Simulation summary

With SCAN, we obtain for AlNbHfC (space group P3m1) a near-Fermi-level density of states (DOS, window half-width ≈ 0.4 eV) of 0.317 states/eV per atom. With DFT-PBEsol, we obtain for Ti$_{4}$YLa$_{3}$O$_{12}$ (space group Im$\bar{3}$m) a near-Fermi-level density of states (DOS, window half-width ≈ 0.4 eV) of 0.393 states/eV per atom. Calculations on Ag3Cu9Sn4 (space group Pm) (+4.5% uniaxial strain along [001]) with DFT-PBE yield a near-Fermi-level density of states (DOS, window half-width ≈ 0.4 eV) of 0.275 states/eV per atom and a uniaxial stress (+ tensile, − compressive) of 2.148 GPa. Calculations on BiSnInAg$_{9}$ (space group P3m1) (+2% biaxial strain in the (0001) plane) with MS2 yield a near-Fermi-level density of states (DOS, window half-width ≈ 0.4 eV) of 0.337 states/eV per atom. Calculations on In$_{6}$IrSi$_{2}$O$_{8}$ (space group Fm$\bar{3}$m) (-3.6% biaxial strain in the (001) plane) with revTPSS (remark: doubtful) yield a near-Fermi-level density of states (DOS, window half-width ≈ 0.4 eV) of 0.141 states/eV per atom. Calculations on PtMoS$_{4}$ (space group P$\bar{3}$m1) with DFT (LDA) yield a near-Fermi-level density of states (DOS, window half-width ≈ 0.4 eV) of 0.346 states/eV per atom. Calculations on Mo$_{3}$NaO$_{9}$ (space group P6/mmm) with DFT (LDA) yield a near-Fermi-level density of states (DOS, window half-width ≈ 0.4 eV) of 0.155 states/eV per atom. With DFT-PBE, we obtain for CuCr$_{3}$N (space group Pm$\bar{3}$m) (remark: doubtful: a missing or small moment may come from starting with too little spin, or none) a near-Fermi-level density of states (DOS, window half-width ≈ 0.4 eV) of 1.236 states/eV per atom. Calculations on Sc$_{3}$P$_{2}$ (space group P4/m) with DFT-r2SCAN yield a near-Fermi-level density of states (DOS, window half-width ≈ 0.4 eV) of 0.762 states/eV per atom. With DFT-r2SCAN, we obtain for Mn3AgN (space group P-4m2) a near-Fermi-level density of states (DOS, window half-width ≈ 0.4 eV) of 0.583 states/eV per atom and a largest on-site spin moment of 3.515 Bohr magnetons. When Mn3AgN (Pm-3m) is measured, the ordered moment is 3.1 μB (for Mn, at 4.2 K). Calculations on CoPt$_{3}$Si$_{4}$ (space group P2$_{1}$/m) with TPSS yield a near-Fermi-level density of states (DOS, window half-width ≈ 0.4 eV) of 0.250 states/eV per atom. Calculations on W3Mo5N8 (space group P-6m2) (at 20 GPa) with TPSS yield a near-Fermi-level density of states (DOS, window half-width ≈ 0.4 eV) of 0.357 states/eV per atom. Calculations on Si$_{2}$CGe (space group P3m1) (+1.5% biaxial strain in the (0001) plane) with DFT-PBEsol yield a near-Fermi-level density of states (DOS, window half-width ≈ 0.4 eV) of 0.168 states/eV per atom. With DFT-PBEsol, we obtain for Ru$_{6}$NbTa$_{5}$ (space group C2/m) (at 4 GPa) a near-Fermi-level density of states (DOS, window half-width ≈ 0.4 eV) of 0.848 states/eV per atom. With DFT-PBE, we obtain for NbV$_{2}$TiO$_{8}$ (space group Pm) (+2% biaxial strain in the (010) plane, other dimensions held) a near-Fermi-level density of states (DOS, window half-width ≈ 0.4 eV) of 0.325 states/eV per atom, an electron spin polarization in an energy window around E$_{F}$ of 90.01 % and a largest on-site spin moment of 1.519 Bohr magnetons. With DFT-PBEsol, we obtain for Mo6InS8 (space group R-3) (-0.75% biaxial strain in the (0001) plane) (remark: doubtful) a near-Fermi-level density of states (DOS, window half-width ≈ 0.4 eV) of 0.526 states/eV per atom. With r2SCAN+rVV10, we obtain for Bi$_{3}$Sr$_{4}$ (space group I$\bar{4}$3d) (remark: doubtful) a near-Fermi-level density of states (DOS, window half-width ≈ 0.4 eV) of 0.552 states/eV per atom. With DFT-r2SCAN, we obtain for CrCa$_{3}$N$_{3}$ (space group P6$_{3}$/m) (at 5 GPa) (remark: doubtful) a near-Fermi-level density of states (DOS, window half-width ≈ 0.4 eV) of 0.341 states/eV per atom and an electron spin polarization in an energy window around E$_{F}$ of 63.18 %. Calculations on Si$_{8}$C$_{7}$Ge (space group Pm) (+1% biaxial strain in the (001) plane) with DFT-PBEsol yield a near-Fermi-level density of states (DOS, window half-width ≈ 0.4 eV) of 0.085 states/eV per atom. Calculations on B2 AuMg with DFT-PBE yield a near-Fermi-level density of states (DOS, window half-width ≈ 0.4 eV) of 0.276 states/eV per atom and a highest zone-center phonon frequency of the computed cell of 276.6 cm⁻¹. With PBE+D3(BJ), we obtain for Re$_{2}$Nb$_{2}$S$_{3}$Se$_{5}$ (space group P3m1) a near-Fermi-level density of states (DOS, window half-width ≈ 0.4 eV) of 0.767 states/eV per atom. With PW91, we obtain for La4Mn3RuSi4 (space group Pmm2) a near-Fermi-level density of states (DOS, window half-width ≈ 0.4 eV) of 0.790 states/eV per atom, an electron spin polarization in an energy window around E$_{F}$ of -43.29 % and a largest on-site spin moment of 2.098 Bohr magnetons. Calculations on PdSe$_{2}$ (space group Pa$\bar{3}$) with DFT-PBEsol yield a near-Fermi-level density of states (DOS, window half-width ≈ 0.4 eV) of 0.552 states/eV per atom. Calculations on TaCrN2 (space group P-6) with DFT (LDA) yield a near-Fermi-level density of states (DOS, window half-width ≈ 0.4 eV) of 0.546 states/eV per atom, an electron spin polarization in an energy window around E$_{F}$ of 44.32 % and a largest on-site spin moment of 1.149 Bohr magnetons. Calculations on Si$_{4}$C$_{3}$Ge (space group P6$_{3}$mc) with rev-vdW-DF2 yield a near-Fermi-level density of states (DOS, window half-width ≈ 0.4 eV) of 0.212 states/eV per atom. With revPBE, we obtain for W$_{2}$NbTa (space group P2/m) a near-Fermi-level density of states (DOS, window half-width ≈ 0.4 eV) of 0.729 states/eV per atom. With rSCAN, we obtain for V$_{3}$Ti$_{5}$Si$_{8}$ (space group Cmmm) (+3% uniaxial strain along [001]) a near-Fermi-level density of states (DOS, window half-width ≈ 0.4 eV) of 0.661 states/eV per atom. Calculations on Hf$_{3}$As$_{4}$ (space group I$\bar{4}$3d) with DFT-PBE yield a near-Fermi-level density of states (DOS, window half-width ≈ 0.4 eV) of 0.202 states/eV per atom. With LDA (VWN), we obtain for Al$_{2}$Fe (space group Pmmm) a near-Fermi-level density of states (DOS, window half-width ≈ 0.4 eV) of 0.593 states/eV per atom and a largest on-site spin moment of 0.838 Bohr magnetons. Calculations on SnZn$_{2}$Li$_{6}$Ir$_{6}$Ge (space group Fmm2) with DFT-PBE yield a near-Fermi-level density of states (DOS, window half-width ≈ 0.4 eV) of 0.415 states/eV per atom. With vdW-DF-cx, we obtain for Pt$_{4}$TaS$_{10}$ (space group C2/m) (-3% biaxial strain in the (100) plane) (remark: doubtful) a near-Fermi-level density of states (DOS, window half-width ≈ 0.4 eV) of 0.264 states/eV per atom. With DFT (LDA), we obtain for W$_{3}$Hf$_{3}$C$_{5}$ (space group Cm) (+1.5% biaxial strain in the (001) plane) a near-Fermi-level density of states (DOS, window half-width ≈ 0.4 eV) of 0.370 states/eV per atom.